Computed values

Q: What does PET-OMat-S (machine-learned potential) give for Co3Pd (Pmmn, no. 59)?
A: The formation energy is 0.04 eV per atom.

Task: estimate the DFT (PBEsol) result for Bi2GeN (P63/mmc).
Answer: density of states N(E) averaged over approximately E_F ± 0.2 eV 0.402 states/eV per atom

Task: estimate the DFT (r2SCAN) result for LuAuTe2 (R-3m, no. 166).
Answer: formation energy -0.74 eV per atom

Task: estimate the DFT (PBEsol) result for In2Ga3Al2P7 (R3m, no. 160).
Answer: cell volume per atom 21.7 Å^3/atom

Task: estimate the DFT (r2SCAN) result for VRh (P4/mmm, no. 123) (pressure: 6 GPa).
Answer: density of states N(E) averaged over approximately E_F ± 0.2 eV 1.010 states/eV per atom and Fermi velocity averaged over the Fermi surface 4.665 10⁵ m/s

Q: What does PBEsol+D3(BJ) give for C14H4Se12 (P-1)?
A: The theoretical electronic band gap is 0.78 eV.

Task: estimate the rVV10 result for C3H9ClSi (P2_1/m, no. 11) (pressure: 2 GPa) (remark: doubtful).
Answer: CBM effective mass 0.58 m0

Q: What does r2SCAN+rVV10 give for Sn2SeTe (Pmn21) (+2.4% uniaxial strain along [100])?
A: The cell volume per atom is 30.2 Å^3/atom.

Task: estimate the DFT (r2SCAN) result for Ba5Ni2VO10 (I4/mmm, no. 139).
Answer: maximum atom-resolved spin moment 1.240 Bohr magnetons

Task: estimate the DFT (r2SCAN) result for Hf2TiTaO8 (C2/m, no. 12).
Answer: volumetric mass density 8.277 g/cm3, average distance from each atom to its closest neighbor 2.007 Å, lattice parameter along the a axis 9.512 Å, length of lattice vector b 6.327 Å, c 4.759 Å and conventional unit cell angle β 90.77 degrees

Q: What does DFT (r2SCAN) give for MgPbSnTe3 (P3m1, no. 156) (+3% uniaxial deformation along [0001])?
A: The energy difference ΔE with respect to the unstrained lattice is 4.336 meV atom⁻¹ and the uniaxial tensile stress (negative in compression) is 1.505 GPa.

Q: What does DFT (PBEsol) give for La3FeAl2O9 (Cmmm, no. 65) (-1.6% uniaxial deformation along [010])?
A: The net spin moment is 0.08 μB/atom.

Q: What does r2SCAN+rVV10 give for Zr3CrSe8 (P-3m1, no. 164)?
A: The density of states N(E) averaged over approximately E_F ± 0.4 eV is 0.340 states/eV per atom, the spin polarization ratio near the Fermi energy is 33.79 % and the maximum atom-resolved spin moment is 3.011 Bohr magnetons.

Task: estimate the DFT (LDA) result for Tl4C2SeS5 (C2) (remark: doubtful: it includes the strain energy of another functional's geometry).
Answer: formation energy -0.02 eV per atom

Task: estimate the SG4 result for Sr4PSbICl (P1) (remark: doubtful: it includes the strain energy of another functional's geometry).
Answer: total energy with respect to the P2/m-ordered phase 3.854 meV atom⁻¹

Task: estimate the DFT (PBEsol) result for Sn3Pb3S2Te4 (Pm, no. 6) (-0.5% uniaxial deformation along [100]).
Answer: cell volume per atom 29.7 Å^3/atom

Task: estimate the MS2 result for Ta2ZrTiSi4 (Pm, no. 6).
Answer: density of states N(E) averaged over approximately E_F ± 0.2 eV 0.469 states/eV per atom

Task: estimate the rVV10 result for CrFe5Pd2 (I4/mmm) (remark: doubtful).
Answer: lowest optical-branch frequency at the BZ center (negative for an imaginary mode) 113.1 cm^-1

Task: estimate the DFT (PBEsol) result for Cs2InBiI6 (Fm-3m, no. 225) (under biaxial strain of -3% in the (111) plane).
Answer: cell volume per atom 47.4 Å^3/atom

Task: estimate the HSE12 result for MgCdCu3Ga (P6_3mc, no. 186).
Answer: cell volume per atom 15.0 Å^3/atom

Task: estimate the DFT (r2SCAN) result for MgCd2SSe2 (P3m1, no. 156).
Answer: hole eff. mass (directional harmonic avg.) 0.581 m0

Task: estimate the DFT (LDA) result for PbLiSeF (P4/nmm, no. 129).
Answer: hole eff. mass (directional harmonic avg.) 0.711 m0, modulus of rigidity (Hill average) 27.93 GPa, isotropic Young's modulus in the Voigt–Reuss–Hill (VRH) scheme 72.52 GPa, elastic stiffness c11 107.3 GPa and elastic stiffness c12 41.50 GPa

Q: What does DFT (LDA) give for UCuP2 (I4/mmm, no. 139)?
A: The density of states N(E) averaged over approximately E_F ± 0.2 eV is 1.383 states/eV per atom, the spin polarization ratio near the Fermi energy is 53.08 % and the maximum atom-resolved spin moment is 1.145 Bohr magnetons.

Task: estimate the DFT (PBEsol) result for In5Sb3S3 (Pmm2).
Answer: formation energy -0.22 eV per atom

Q: What does r2SCAN+SOC give for NiAs-type titanium(II) sulfide?
A: The density of states N(E) averaged over approximately E_F ± 0.2 eV is 0.629 states/eV per atom.

Task: estimate the PET-OMAD-S (machine-learned potential) result for Mg5SnSe4Te2 (Pmm2, no. 25) (remark: without LO-TO splitting).
Answer: highest Γ-point phonon frequency 257 cm^-1

Q: What does DFT (r2SCAN) give for Zr2Nb3Cr (R-3m, no. 166)?
A: The density of states N(E) averaged over approximately E_F ± 0.2 eV is 1.473 states/eV per atom.

Measurements on SnSSe (alloy, P-3m1) find a band gap of 1.59 eV (nanostructure, diffuse reflectance).
Q: What does B1WC give for SnSSe (Pm, no. 6)?
A: The theoretical electronic band gap is 1.44 eV.

Q: What does DFT (r2SCAN) give for MnRh2Ga4 (P4/mmm, no. 123)?
A: The cell volume per atom is 15.0 Å^3/atom.

Q: What does r2SCAN+rVV10 give for MoHf2Se3Te3 (P3m1, no. 156)?
A: The formation energy is -0.95 eV per atom.

Task: estimate the DFT (r2SCAN) result for Ga3Al2P4Bi (R3m, no. 160).
Answer: density of states N(E) averaged over approximately E_F ± 0.2 eV 0.088 states/eV per atom

Q: What does DFT (r2SCAN) give for Nb2Ir5Al (Pmmm, no. 47)?
A: The volumetric mass density is 16.26 g/cm3, the average distance from each atom to its closest neighbor is 2.723 Å, the lattice parameter along the a axis is 3.779 Å, the length of lattice vector b is 3.966 Å, the c is 8.001 Å and the average nearest-neighbor distance at the 12-coordinate Ir site is 2.765 Å.